{"formula": "hcp tin", "experiment": "Sn (I41/amd): volume 27.05 Å³/atom (diffraction)", "xc": "SevenNet-0 (machine-learned potential)", "volume [A^3/atom]": 28.0}